DFT results

[HSE] Mg3CdIn2Bi2 [Fmmm]: formation energy = -0.09 eV/atom
[r²SCAN] cubic potassium tantalate, (110) in-plane biaxial strain of -1.5%: volume = 12.5 Å³/atom; vs observed: unstrained KTaO3 (Pm-3m): volume = 12.69 Å³/atom (298 K, diffraction)
[GGA-PBEsol] ordered SnS0.4Se0.6 [#139], at the lattice parameters of Pb5S2Se3 (remark: doubtful: the gap is so narrow that the bands may be crossed or inverted): calculated band gap = 0.04 eV
[r²SCAN] Hf2GaN [P63/mmc], +1.5% uniaxial strain along [1-100]: lattice constant a = 3.238 Å, lattice constant c = 13.77 Å, density = 11.81 g/cm³, mean distance to the nearest neighbour = 2.396 Å, shortest distance from Hf to its first shell of neighbours = 2.239 Å, longest distance from Hf to its first shell of neighbours = 2.260 Å
[HSE] Ta2Si [P-3m1], -3% biaxial strain in the (10-10) plane, other dimensions held: density of states within about 0.2 eV of the Fermi level = 0.289 states/eV per atom, mean Fermi velocity = 5.641 10⁵ m/s, energy relative to the unstrained cell = 43.61 meV/atom, mean in-plane stress, positive in tension = -14.23 GPa
[LDA] Ca2Al2Se5 [P-3m1], +1.5% biaxial strain in the (0001) plane: volume = 25.2 Å³/atom
[PET-OMat-S (machine-learned potential)] CdHgBe2Te4 [P3m1] (remark: without LO-TO splitting): highest zone-center phonon frequency = 468 cm-1
[AM05] Ti5NbC3N3 [P3m1]: volume = 9.8 Å³/atom
[r²SCAN] MoNi4 [I4/m]: resistivity from phonons at 300 K (in the basal plane) = 38.73 μΩ cm, resistivity from phonons at 300 K (along c) = 26.49 μΩ cm, electron-phonon coupling constant λ = 0.316, electrons' mean free path at 300 K = 3.765 nm; vs observed: resistivity = 48 μΩ cm (298 K)
[TASK] ordered Mg0.25Cd0.75Se0.25Te0.75 [#156]: hole mass (harmonic mean over directions) = 0.397 m_e
[r²SCAN] barium lutetium telluride BaLuTe2 [#123], at the lattice parameters of BaLaTe2: resistivity times mean free path, ρλ (in the basal plane) = 20.95 10⁻¹⁶ Ω m², resistivity times mean free path, ρλ (along c) = 23.43 10⁻¹⁶ Ω m²
[r²SCAN] ε1-Cu3Ge [Pmmn], -1% uniaxial strain along [001]: volume = 12.3 Å³/atom
[BEEF-vdW] ordered Sn0.5Si0.125Ge0.375 [#8] (remark: doubtful: it includes the strain energy of another functional's geometry): energy of mixing from SnGe and SnSi in the P-6m2 structure = 5.202 meV/atom
[PBE0] Ba2SCl2 [#164]: calculated smallest direct gap = 5.248 eV
[PET-OMat-S (machine-learned potential)] ScIrGa2 intermetallic [#63]: volume = 17.1 Å³/atom
[r²SCAN] cesium sodium scandium hydride Cs2NaScH6 [#225]: volume = 18.2 Å³/atom
[LDA] V2Al [Cmcm], at 3 GPa: density of states within about 0.2 eV of the Fermi level = 0.908 states/eV per atom
[rigid-ion Morse (force field)] calcium zinc oxide Ca3ZnO4 [#139]: volume = 12.7 Å³/atom
[mBEEF] Ni3Ga2Al intermetallic [#123]: volume = 11.7 Å³/atom
[MS2] Na4ZnAs2 [R-3m]: hole mass (harmonic mean over directions) = 0.761 m_e
[r²SCAN] W2PtIr intermetallic [#38], at the lattice parameters of W2PtAg: mean distance to the nearest neighbour = 2.774 Å, mean distance from the Ir site to its 12 nearest neighbours = 2.821 Å
[GGA-PBEsol] sodium lithium zirconium selenide NaLiZrSe3 [#12] (remark: without LO-TO splitting): highest zone-center phonon frequency = 279 cm-1
[RPA@r2SCAN] rubidium yttrium selenide RbYSe2 [#160]: formation energy = -2.02 eV/atom
[r²SCAN] ordered Ga0.25Al0.75N [#115], (100) in-plane biaxial strain of -1%: volume = 10.5 Å³/atom
[r²SCAN] MgCaO2 [Pmmn]: density = 3.447 g/cm³, mean distance to the nearest neighbour = 2.171 Å, lattice constant a = 3.147 Å, lattice constant b = 4.608 Å, lattice constant c = 6.405 Å, mean distance from the Ca site to its 6 nearest neighbours = 2.338 Å
[PET-MAD-S 1.6 (machine-learned potential)] Ni3Sn [I4/mmm], -2% biaxial strain in the (110) plane (remark: without LO-TO splitting): highest zone-center phonon frequency = 271 cm-1
[r²SCAN] ordered In0.75Ga0.25As [#115], (110) in-plane biaxial strain of +1.5%: lowest optical phonon at the zone centre (negative if imaginary) = 49.35 cm⁻¹
[HSE] manganese iron silicide Mn2FeSi [#216] (remark: not the ground state; doubtful): volume = 14.0 Å³/atom
[revTPSS] PtAl3 [P-3m1], on the lattice of CuAl3: density of states within about 0.2 eV of the Fermi level = 0.384 states/eV per atom, mean Fermi velocity = 7.796 10⁵ m/s
[GGA-PBEsol] PbSn2ZnS4 [Cm], +3% biaxial strain in the (100) plane, other dimensions held: energy relative to the unstrained cell = 10.26 meV/atom, mean in-plane stress, positive in tension = 2.120 GPa
[PET-OMAD-S (machine-learned potential)] ordered In0.8Al0.2P0.8Sb0.2 [#44], +0.75% axial strain in the [010] direction: volume = 26.0 Å³/atom
[WC] Ca3PBr3 [Pm-3m], -1% uniaxial strain along [001]: volume = 27.8 Å³/atom